Simulation summary

## tetragonal Na2MgSnSe4 (No. 82), at p = 1 GPa
DD-r2SCANH results
calculated Eg (direct): 3.537 eV

## tetragonal Mo2Si (No. 139)
TPSS results
E_form: -0.22 eV/atom

## monoclinic Cd2Si2P3As (No. 5)
DFT (PBEsol) results
isotropic aggregate VS: 2.974 km/s
Debye temperature from elastic constants: 354.7 K

## monoclinic Y2NaAgS4 (No. 6)
PET-OMat-S (machine-learned potential) results
E_form: -1.57 eV/atom

## NbMoAl (Imma)
r2SCAN+rVV10 results
remark: doubtful: it includes the strain energy of another functional's geometry
E_form: -0.19 eV/atom

## trigonal ScLaPt2Al2 (No. 164)
r2SCAN meta-GGA results
density ρ: 8.570 g/cm3
average nearest-neighbour interatomic distance: 2.753 Å
length of lattice vector a: 4.451 Å
c: 7.091 Å
Sc-site bond length averaged over the 12 nearest neighbours: 2.914 Å

## Cu3V2O8 (P-1)
HSE06 hybrid DFT results
remark: without LO-TO splitting
highest Γ-point phonon frequency: 941 1/cm

## orthorhombic CoPdNi4 (No. 65), under biaxial strain of +2.25% in the (001) plane, other dimensions fixed
PBEsol+DMFT results
largest paramagnetic-state d-shell local moment at long times: 1.750 μB
maximum instantaneous local moment of a d shell: 1.931 μB

## tetragonal V2Ru3 (No. 139)
r2SCAN-L results
mean density of states in a window of roughly ±0.2 eV centred on EF: 0.834 states/eV per atom

## tetragonal YPdAlSi2 (No. 119)
SevenNet-0 (machine-learned potential) results
E_form: -0.72 eV/atom

## AlScIn2N4 (Cmmm)
r2SCAN meta-GGA results
lowest Γ-point phonon frequency excluding acoustic modes (imaginary reported as negative): 80.56 1/cm

## orthorhombic Ag2CdSiS2Se2 (No. 42)
DFT (PBEsol) results
remark: doubtful
average high-frequency dielectric constant: 8.128
static refractive index n(0) averaged over directions: 2.851

## trigonal CaMg2Bi2 (No. 164), (0001)-plane biaxial strain: -0.75%
PET-OMAD-S (machine-learned potential) results
mean κ_lat (T = 300 K): 3.684 W/m-K
in-plane (⊥ c) lattice thermal conductivity at 300 K: 3.635 W/m-K
lattice thermal conductivity κL along c at 300 K: 3.781 W/m-K
orientation-averaged phonon thermal conductivity at 300 K for isotopically pure material: 3.697 W/m-K
experimental value: unstrained CaMg2Bi2 (P-3m1): thermal conductivity 2.91 W/(m K) (polycrystal, 295 K, less the electrons' part, measured total less Wiedemann-Franz electronic part); unstrained CaMg2Bi2 (P-3m1): thermal conductivity 2.9 W/(m K) (polycrystal, 302 K, less the electrons' part)

## cubic LiAg2Si (No. 225)
SCAN results
mean density of states in a window of roughly ±0.2 eV centred on EF: 0.227 states/eV per atom
avg. Fermi velocity vF: 11.63 10⁵ m/s

## RbCsS (P4/nmm)
SevenNet-0+D3(BJ) (machine-learned potential) results
average volume per atom: 39.0 Å³ per atom

## monoclinic CdZn5S4Te2 (No. 8)
DFT (PBEsol) results
Voigt–Reuss–Hill shear modulus: 26.10 GPa
aggregate Young's modulus Y (VRH): 68.78 GPa
polycrystalline Poisson's ratio ν (Hill average): 0.318
longitudinal sound speed in the polycrystalline material: 4.425 km/s
isotropic aggregate VS: 2.287 km/s

## trigonal Ga3N2As (No. 156)
DFT (PBEsol) results
average volume per atom: 14.6 Å³ per atom

## TaFeAuAl (F-43m)
DFT-LDA results
remark: not the ground state
calculated bandgap: 0.00 eV

## hexagonal Hf2CAs (No. 194)
DFT (PBEsol) results
elastic constant C33: 307.1 GPa
elastic constant C44: 158.4 GPa
polycrystalline Poisson's ratio ν (Hill average): 0.273
longitudinal sound speed in the polycrystalline material: 5.092 km/s
isotropic aggregate VS: 2.844 km/s
Debye temperature from elastic constants: 378.5 K

## orthorhombic InZnRhO4 (No. 74)
HSE06 hybrid DFT results
density ρ: 6.982 g/cm3
average nearest-neighbour interatomic distance: 2.032 Å
length of lattice vector a: 6.125 Å
lattice constant b: 6.208 Å
c: 8.683 Å
mean In–neighbor distance (6 nearest neighbors): 2.149 Å

## B11 TiCu, (100)-plane biaxial strain: -1.2%
HSE06 hybrid DFT results
mean density of states in a window of roughly ±0.2 eV centred on EF: 0.423 states/eV per atom
avg. Fermi velocity vF: 4.928 10⁵ m/s
strain energy: 2.413 meV atom⁻¹
half-trace of the in-plane stress tensor (compression negative): -2.375 GPa

## orthorhombic CdBe2S2Se (No. 44), uniaxial strain ∥ [100]: +0.8%
DFT (PBEsol) results
remark: without LO-TO splitting
highest Γ-point phonon frequency: 560 1/cm

## monoclinic K2Cd2SPo2 (No. 12)
r2SCAN meta-GGA results
highest zone-center phonon frequency of the computed cell: 314.2 1/cm

## orthorhombic YLiSSe (No. 35)
MACE-MPA-0 (machine-learned potential) results
B0: 55 GPa

## AlB2P3 (P3m1), at 7.5 GPa
mTASK results
mean density of states in a window of roughly ±0.4 eV centred on EF: 0.079 states/eV per atom

## monoclinic Ba2ReH7 (No. 8), (001)-plane biaxial strain: +0.8%
vdW-DF3-opt2 results
average volume per atom: 14.3 Å³ per atom

## monoclinic Ag2Ga2STe3 (No. 5), at p = 3 GPa
HSE06 hybrid DFT results
calculated bandgap: 1.57 eV

## monoclinic CsRbK2Cd4As4 (No. 12), [001] axis strained by +2.4%, remaining dimensions unchanged
HSE06 hybrid DFT results
calculated bandgap: 0.37 eV

## tetragonal Sr3BaS4 (No. 123)
r2SCAN meta-GGA results
calculated Eg (direct): 2.736 eV

## orthorhombic SrGaAlTe2S2 (No. 30)
WC results
alloy formation enthalpy from the P4/nbm parent compounds SrGaAlTe4 and SrGaAlS4: 45.67 meV atom⁻¹

## rhombohedral CdTiBr6 (No. 148)
DFT (PBEsol) results
lowest Γ-point phonon frequency excluding acoustic modes (imaginary reported as negative): 37.34 1/cm
average high-frequency dielectric constant: 7.266
static refractive index n(0) averaged over directions: 2.696

## Fr2Ga2Sb2O (C2/m)
r2SCAN meta-GGA results
directional harmonic mean hole mass ⟨1/mh*⟩⁻¹: 1.237 m0